First-principles data

formula	space group	system	functional	remark	result	experimental value
Mo2TeSe3(0001) surface	P3m1	-	r²SCAN+D4	-	surface energy 0.17 J/m2	-
Hg2CdSe3 (mercury cadmium selenide)	Cc	Zn interstitial	r²SCAN+rVV10	with one Hg atom pushed out of its site	voltage for one added Zn atom -0.34 V; volume that one added Zn atom takes up 13.9 Å³	-
Ni2Si3 (nickel silicide)	P6_3/mmc	neutral Ni-site vacancy, Ni-rich	DFT (r2SCAN)	-	defect formation energy 2.22 eV	-
Sc2GaTe (scandium gallium telluride)	P6_3/mmc	-	DFT (r2SCAN)	-	bulk modulus 70 GPa	-
Y5ZrN6 (yttrium zirconium nitride)	C2/m	(10-1) surface	DFT (r2SCAN)	-	surface energy 1.21 J/m2	-
rock-salt BaS	Fm-3m	(100) surface	DD-RSH-CAM, as a correction to r²SCAN	-	ionisation energy by DD-RSH-CAM at the most stable face 5.43 eV; electron affinity by DD-RSH-CAM 1.52 eV	BaS (cubic, Fm-3m): ionisation energy = 4.9 eV (298 K, photoelectric threshold), electron affinity = 0.84 eV (800 K)
NbNiAs (niobium nickel arsenide)	Pnma	-	r²SCAN+rVV10	-	density 8.95 g/cm³; energy above competing phases -24 meV/atom; cohesive energy 5.53 eV/atom; states at Fermi level 0.15 per eV per atom	-
Y3Ni2Ga9 intermetallic	Immm	-	DFT (r2SCAN)	-	bulk modulus 94 GPa	-
TlCdCl3	Pnma	-	HSE06+D3	-	volume 26.4 Å³/atom	volume = 26.44 Å³/atom (diffraction)
YPdAg intermetallic	Cmcm	-	DFT (r2SCAN)	-	volume 20.4 Å³/atom	-
α-WO3	P4/nmm	-	r²SCAN+rVV10	-	calculated band gap 0.93 eV	WO3 (phase not stated): band gap = 2.7 eV (indirect, approximate)
As2TeSe6(20-1) surface	C2/m	-	r²SCAN+D4	-	surface energy 0.17 J/m2	-
TaMoN (tantalum molybdenum nitride)	P4/nmm	(001) surface, slab: large	DFT (r2SCAN)	-	adsorption energy of NH3 by r2SCAN -0.93 eV	-
Ba12MnRu3O28 (barium manganese ruthenium oxide)	P1	-	DFT (r2SCAN)	the magnetic order is undecided	largest atomic moment 1.37 μB; magnetisation 0.05 T; lead of parallel spins over the best other order 4 meV per magnetic atom	-
CsLaCdSe3 (cesium lanthanum cadmium selenide)	Cmcm	-	r²SCAN+rVV10	-	volume 33.4 Å³/atom	-
Zr5RuSb2 (zirconium ruthenium antimonide)	Pbcn	-	DFT (PBEsol)	-	volume 20.9 Å³/atom	-
AgAsS	Pnma	-	DFT (r2SCAN)	-	bulk modulus 53 GPa	-
Mn2FeCo intermetallic	F-43m	(210) surface	DFT (r2SCAN)	-	surface energy 2.09 J/m2	-
CaPd4Ga6 intermetallic	P-6m2	(11-20) surface	DFT (r2SCAN)	-	work function 4.23 eV	-
RbNb3O8 (rubidium niobium oxide)	P2_1/m	-	DD-RSH-CAM with spin-orbit coupling	-	calculated excess of the least direct gap over the band gap by DD-RSH-CAM 0.09 eV	-
AgIn3As2Se2	P-4m2	-	QSGW	-	least direct gap by QSGW 0.78 eV	-
Cu2MgSiSe4	Pmn21	-	DFT (r2SCAN)	-	volume 22.0 Å³/atom	volume = 21.98 Å³/atom (293 K, diffraction)
Mn4Al11	P-1	(10-2) surface	DFT (r2SCAN)	-	surface energy 1.54 J/m2	-
BaLaMgRuO6	I-4	He interstitial	DFT (r2SCAN)	-	binding energy of one added He atom -1.65 eV; volume that one added He atom takes up 7.1 Å³; change of the cell's net moment with one He atom added 0.00 μB	-